Computed values

compound  symmetry  system  theory  remark  κ$_{L}$ [W m-1 K-1]  lattice contribution to thermal conductivity in the isotopically pure limit [W m-1 K-1]  lattice thermal conductivity κ$_{L}$ for 100 nm grains [W m-1 K-1]  lattice component of thermal diffusivity [mm²/s]  constant-volume heat capacity [MJ/(m³ K)]  heat-capacity-weighted phonon–phonon linewidth in per cent of frequency  observed
monoclinic Y$_{7}$ScO$_{12}$  C2/c  at T = 300 K  r²SCAN  -  9.7  9.8  5.4  4.3  2.29  1.5  -
InTaO4  C2/m  at 300 K  r²SCAN  -  6.9  6.9  4.5  3.1  2.23  2.2  -
MgAgAs-type ErNiSb  -  at T = 300 K  r²SCAN  -  10  11  6.8  5.3  1.94  0.93  thermal conductivity 4 W/(m K) (polycrystal, 295 K, less the electrons' part, laser flash with Dulong-Petit heat capacity)
cubic Cr$_{4}$GeTe$_{8}$  F$\bar{4}$3m  at T = 300 K  r2SCAN+rVV10  metallic, and in good metals electrons carry most of the heat; the lattice part leaves out scattering by electrons, so may be too high  4.6  4.7  2.5  3.2  1.43  0.86  -